DFT results

We ran r²SCAN+rVV10 on Rb4MnTeCl4 (space group Cm) and found that its maximum magnetic moment on an individual atom is 4.44 Bohr magnetons, its saturation magnetization is 0.00 T and its energy gain of the FM state over the most stable alternative spin configuration is -59 meV per magnetic atom.
When monoclinic CsFe(SeO4)2 (space group C2/m) is calculated with r²SCAN+U, the maximum magnetic moment on an individual atom is 4.04 Bohr magnetons, the saturation magnetization is 0.00 T and the energy gain of the FM state over the most stable alternative spin configuration is -7 meV per magnetic atom.
We ran PBE+U on orthorhombic FeV2O4 and found that its maximum magnetic moment on an individual atom is 3.29 Bohr magnetons, its saturation magnetization is 0.00 T and its energy gain of the FM state over the most stable alternative spin configuration is -38 meV per magnetic atom. When FeV2O4 (spinel, Fd-3m) is measured, the saturation moment per atom is 0.151 μB (4 K).
When Na5Ti2Sb4 (space group C2) is calculated with r2SCAN, the maximum magnetic moment on an individual atom is 0.56 Bohr magnetons, the saturation magnetization is 0.00 T and the energy gain of the FM state over the most stable alternative spin configuration is -1 meV per magnetic atom.
When Gd2ZnSeS3 (space group Pc) is calculated with PBE, the maximum magnetic moment on an individual atom is 6.88 Bohr magnetons, the saturation magnetization is 0.00 T and the energy gain of the FM state over the most stable alternative spin configuration is -3 meV per magnetic atom.
When orthorhombic Rb2MnSe2 (space group Ibam) is calculated with r²SCAN+rVV10, the maximum magnetic moment on an individual atom is 4.19 Bohr magnetons, the saturation magnetization is 0.00 T and the energy gain of the FM state over the most stable alternative spin configuration is -145 meV per magnetic atom.
We ran PBE on cubic Cs2CaVI6 (space group Fm-3m) and found that its maximum magnetic moment on an individual atom is 2.63 Bohr magnetons, its saturation magnetization is 0.00 T and its energy gain of the FM state over the most stable alternative spin configuration is -3 meV per magnetic atom.
When Mn2VO4 (space group I41/amd) is calculated with r²SCAN+U, the maximum magnetic moment on an individual atom is 4.17 Bohr magnetons, the saturation magnetization is 0.00 T and the energy gain of the FM state over the most stable alternative spin configuration is -18.9 meV per magnetic atom.
We ran r2SCAN on cubic Ra2CmNbO6 (space group Fm-3m) (remark: the magnetic order is undecided) and found that its maximum magnetic moment on an individual atom is 6.33 Bohr magnetons, its saturation magnetization is 0.50 T and its energy gain of the FM state over the most stable alternative spin configuration is 0.0 meV per magnetic atom.
When monoclinic CoTc2O8 (space group C2/c) is calculated with r2SCAN, the maximum magnetic moment on an individual atom is 2.55 Bohr magnetons, the saturation magnetization is 0.00 T and the energy gain of the FM state over the most stable alternative spin configuration is -2 meV per magnetic atom.
We ran r²SCAN+U on HgMnZrF6 (space group F-43m) and found that its maximum magnetic moment on an individual atom is 4.36 Bohr magnetons, its saturation magnetization is 0.00 T and its energy gain of the FM state over the most stable alternative spin configuration is -1 meV per magnetic atom.
When CoPtO3 (space group C2/m) is calculated with r²SCAN+U, the maximum magnetic moment on an individual atom is 2.63 Bohr magnetons, the saturation magnetization is 0.00 T and the energy gain of the FM state over the most stable alternative spin configuration is -9 meV per magnetic atom.
We ran r2SCAN on orthorhombic Gd2Pd4PtHg (space group Pmmm) and found that its maximum magnetic moment on an individual atom is 7.01 Bohr magnetons, its saturation magnetization is 0.00 T, its spin polarization ratio at the Fermi energy (absolute value) is 0.0 % and its energy gain of the FM state over the most stable alternative spin configuration is -5 meV per magnetic atom.
When rhombohedral CoOsF6 (space group R-3) is calculated with r²SCAN+U, the maximum magnetic moment on an individual atom is 2.62 Bohr magnetons, the saturation magnetization is 0.11 T and the energy gain of the FM state over the most stable alternative spin configuration is -18 meV per magnetic atom.
When trigonal FeNbBr6 (space group P-31m) is calculated with PBE+U (remark: the magnetic order is undecided), the maximum magnetic moment on an individual atom is 3.50 Bohr magnetons, the saturation magnetization is 0.12 T, the spin polarization ratio at the Fermi energy (absolute value) is 100 % and the energy gain of the FM state over the most stable alternative spin configuration is 1 meV per magnetic atom.
We ran r²SCANh on cubic NaTl2MoF6 (space group Fm-3m) and found that its maximum magnetic moment on an individual atom is 1.71 Bohr magnetons, its saturation magnetization is 0.22 T and its energy gain of the FM state over the most stable alternative spin configuration is 0.0 meV per magnetic atom.
When orthorhombic CsFeO2 (space group Pna21) is calculated with r²SCAN+U+rVV10, the maximum magnetic moment on an individual atom is 3.65 Bohr magnetons, the saturation magnetization is 0.00 T and the energy gain of the FM state over the most stable alternative spin configuration is -356 meV per magnetic atom. In the lab, CsFeO2 (Pbca) shows an ordered moment of 3.9 μB (for Fe, neutron powder diffraction).
When CaV2O5 (space group Cmcm) is calculated with r²SCAN+U+rVV10, the maximum magnetic moment on an individual atom is 0.71 Bohr magnetons, the saturation magnetization is 0.00 T and the energy gain of the FM state over the most stable alternative spin configuration is -7 meV per magnetic atom.
When Cs2CuMnS4 (space group I-4) is calculated with PBE, the maximum magnetic moment on an individual atom is 1.84 Bohr magnetons, the saturation magnetization is 0.10 T and the energy gain of the FM state over the most stable alternative spin configuration is 26 meV per magnetic atom.
When Ba3MgMn2O6 (space group C2) is calculated with r2SCAN, the maximum magnetic moment on an individual atom is 3.63 Bohr magnetons, the saturation magnetization is 0.00 T and the energy gain of the FM state over the most stable alternative spin configuration is -81 meV per magnetic atom.
When monoclinic HgReCl6 (space group C2) is calculated with r²SCAN+rVV10, the maximum magnetic moment on an individual atom is 1.75 Bohr magnetons, the saturation magnetization is 0.00 T and the energy gain of the FM state over the most stable alternative spin configuration is -40 meV per magnetic atom.
We ran r²SCAN+U on RuVF8 (space group P-1) and found that its maximum magnetic moment on an individual atom is 1.05 Bohr magnetons, its saturation magnetization is 0.00 T and its energy gain of the FM state over the most stable alternative spin configuration is -5 meV per magnetic atom.
We ran r2SCAN on orthorhombic EuSbO2I (space group Cmcm) and found that its maximum magnetic moment on an individual atom is 6.75 Bohr magnetons, its saturation magnetization is 0.75 T and its energy gain of the FM state over the most stable alternative spin configuration is 2 meV per magnetic atom.
We ran r²SCAN+U on triclinic MgV2O4 (space group P1) (remark: the magnetic order is undecided) and found that its maximum magnetic moment on an individual atom is 1.52 Bohr magnetons, its saturation magnetization is 0.31 T and its energy gain of the FM state over the most stable alternative spin configuration is -26 meV per magnetic atom. Experiment gives MgV2O4 (tetragonally distorted spinel, I-4m2) an ordered moment of 0.47 μB (for V, neutron diffraction).